First-principles data

## α-cristobalite germanium dioxide
PET-OMAD-S (machine-learned potential) results
volume: 14.8 Å3/atom
experiment: GeO2 (P42/mnm): volume 9.22 Å³/atom (diffraction)

## trigonal barium strontium antimonide (Ba2SrSb2) (P-3m1, trigonal)
PET-OMat-S (machine-learned potential) results
volume: 43.7 Å3/atom

## orthorhombic barium disilicide, (100) biaxial strain, ε = +2.4%
MACE-MPA-0+D3(BJ) (machine-learned potential) results
volume: 28.7 Å3/atom
experiment: unstrained BaSi2 (Pnma): volume 29.03 Å³/atom (diffraction)

## monoclinic Ta-W-Ni compound Ta2W3Ni (C2, monoclinic), at a pressure of 8 GPa
PET-OMat-S (machine-learned potential) results
volume: 15.7 Å3/atom

## monoclinic tin germanide (SnGe) (P21, monoclinic)
AM05 results
volume: 25.2 Å3/atom

## cubic lead zinc telluride (Pb3ZnTe4) (P-43m, cubic)
SevenNet-l3i5 (machine-learned potential) results
volume: 43.4 Å3/atom

## monoclinic Sc6As4TeS (C2/m, monoclinic), -1% [001] uniaxial strain
DFT (PBEsol) results
volume: 20.0 Å3/atom

## cubic TaPb2ScO6 (Fm-3m, cubic), at a pressure of 6 GPa
r2SCAN meta-GGA results
volume: 13.1 Å3/atom